Q: What does r2SCAN give for Pt2Ni2Fe [P4/m, tetragonal]?
A: The shear modulus is 85 GPa and the Young's modulus is 226 GPa.

Q: What does r2SCAN give for ordered Sr0.375Ca0.625MnO3 [Pm, monoclinic]?
A: The magnetic moment is 0.00 μB per atom.

Q: What does r2SCAN give for InOsO4 [Pnc2]?
A: The formation energy is -1.38 eV per atom.

Task: estimate the r2SCAN+rVV10 result for the (110) surface of BO [Pnnm].
Answer: surface energy 0.28 J/m²

Q: What does r2SCAN give for CrSi3 [P21/m]?
A: The volume is 13.8 Å³ per atom.

Q: What does r2SCAN give for ScIn2N3 [Pc]?
A: The volume is 14.2 Å³ per atom.

Q: What does r2SCAN+rVV10 give for Bi2Sn2O5 [P-1]?
A: The density is 8.16 g/cm³, the energy above competing phases is 63 meV/atom, the cohesive energy is 4.42 eV/atom and the states at Fermi level is 0.08 per eV per atom.

Task: estimate the r2SCAN result for Ga2BaGeTe5 [Ima2, orthorhombic].
Answer: formation energy -0.73 eV per atom

Task: estimate the HSE06 result for ReHgCl6 [P3_112, trigonal].
Answer: calculated band gap 2.54 eV

Task: estimate the r2SCAN result for the lanthanum(III) oxide (2 1 1) surface [Pbcn, orthorhombic] (remark: perhaps lowered by a distortion).
Answer: surface energy 0.90 J/m²

Task: estimate the r2SCAN+U result for InMnYO5 [Pnma, orthorhombic].
Answer: density 5.93 g/cm³ and energy above competing phases 71 meV/atom

Q: What does HSE06 give for ZrPbF8 [I-4m2, tetragonal]?
A: The calculated band gap is 4.47 eV.

Task: estimate the r2SCAN result for Ag2FeMg [P4/nmm, tetragonal].
Answer: density 7.54 g/cm³, energy above competing phases 93 meV/atom, cohesive energy 3.05 eV/atom and states at Fermi level 0.41 per eV per atom

Task: estimate the r2SCAN result for MoRuScO6 [P-42_1m, tetragonal].
Answer: formation energy -2.27 eV per atom

Q: What does PBEsol+DMFT at 600 K with a fixed double counting, paramagnetic give for Al2Ru3MnZr6O2 [P4mm, tetragonal]?
A: The paramagnet's gap by DMFT is 0.0 eV, the instantaneous local moment by DMFT is 3.26 μB and the lasting local moment by DMFT is 2.92 μB.

Task: estimate the r2SCAN result for Sr2SbF [R-3m, rhombohedral].
Answer: formation energy -2.03 eV per atom

Task: estimate the r2SCAN+DMFT at 300 K with a fixed double counting, paramagnetic result for Ru3VSi2 [Cmcm, orthorhombic] (double counting: fixed, bands: r2scan, kelvin: 300).
Answer: paramagnet's gap by DMFT 0.0 eV, paramagnet's largest lasting local moment along one axis by DMFT 0.49 μB and largest instantaneous local moment along one axis by DMFT 1.90 μB

Q: What does r2SCAN+rVV10 give for Al3BiO6 [Cmc2_1, orthorhombic]?
A: The density is 5.48 g/cm³ and the energy above competing phases is 30 meV/atom.

Task: estimate the r2SCAN result for NiScSb [F-43m, cubic].
Answer: calculated band gap 0.19 eV
As measured, it has a band gap of 0.38 eV (Arrhenius fit of resistivity).

Task: estimate the r2SCAN result for Ir2Ba3O9 [R-3m, rhombohedral].
Answer: largest atomic moment 0.92 μB, magnetisation 0.00 T and lead of parallel spins over the best other order -139 meV per magnetic atom

Task: estimate the HSE06 result for Sn3InMgCs3 [P2_1/m, monoclinic].
Answer: calculated least direct gap 1.09 eV and calculated band gap with spin-orbit coupling 0.78 eV

Q: What does r2SCAN give for Nb2TiSrN5 [P2_1/m, monoclinic]?
A: The volume is 13.2 Å³ per atom.

Task: estimate the r2SCAN result for SrCoSb2S5 [P21/c].
Answer: energy above competing phases 45 meV/atom and cohesive energy 3.75 eV/atom

Task: estimate the r2SCAN result for ZrGa2AgO6 [C2/c, monoclinic].
Answer: largest atomic moment 0.45 μB, magnetisation 0.00 T and lead of parallel spins over the best other order -2 meV per magnetic atom